First-principles data

[optB88-vdW] AlCdCuS3 in Cm, (001) biaxial strain, ε = -2%: V/N = 20.9 A^3/atom
[DFT (PBEsol)] PdSi2 in Pnnm: calculated energy gap = 0.00 eV
[DFT (PBEsol)] tetragonal KN3 in I4/mcm, -3% uniaxial strain along [100] (remark: without LO-TO splitting): top zone-centre optical mode = 2103 1/cm [expt.: unstrained KN3 (I4/mcm): highest zone-centre phonon = 2030 cm⁻¹ (powder, IR spectroscopy)]
[vdW-DF3-opt2] Bi4HgSn2Zn in I-4: V/N = 36.7 A^3/atom
[r2SCAN meta-GGA] omega-phase Ti, +1.2% [1-100] uniaxial strain: ⟨vF⟩ = 2.161 10⁵ m/s, elastic strain energy = 1.331 meV atom⁻¹, uniaxial stress (tension positive) = 2.124 GPa
[PET-OMAD-S (machine-learned potential)] Ag3BaGa in I4mm: V/N = 23.1 A^3/atom
[PET-OMat-S (machine-learned potential)] Al3PdSr in I4mm: second-order elastic constant C44 = 36.91 GPa, Poisson's ratio νH in the Hill approximation = 0.301, aggregate compressional wave velocity VP = 5.008 km/s, shear sound speed (polycrystalline) = 2.670 km/s, elastic-constant Debye temperature TD = 320.9 K
[r2SCAN meta-GGA] Al4HfTa2 in I4/mmm: phonon-induced electrical resistivity parallel to the basal plane at 300 K = 44.97 μΩ-cm, c-axis electron-phonon resistivity at 300 K = 39.15 μΩ-cm, electron-phonon coupling strength λ = 0.232, electronic mean free path at T = 300 K = 10.57 nm
[r2SCAN meta-GGA] BaAsF in Cmcm: a-axis lattice constant = 4.513 angstrom, unit-cell parameter b = 14.75 angstrom, unit-cell edge length c = 4.331 angstrom, calculated density = 5.329 g/cc, average nearest-neighbor distance = 2.599 angstrom, minimum first-shell coordination distance d_min of F = 2.653 angstrom
[PET-OMAD-S (machine-learned potential)] SrPb2Te3 in P-3m1: formation energy = -0.81 eV/atom
[PBEsol+D3(BJ)] Al2CTe in P-4m2: density of states within about 0.4 eV of the Fermi energy = 0.195 states/eV per atom
[HSE06 hybrid DFT] SnTi in P63/mmc, at the lattice parameters of TiGe: density of states within about 0.2 eV of the Fermi energy = 0.297 states/eV per atom, ⟨vF⟩ = 4.592 10⁵ m/s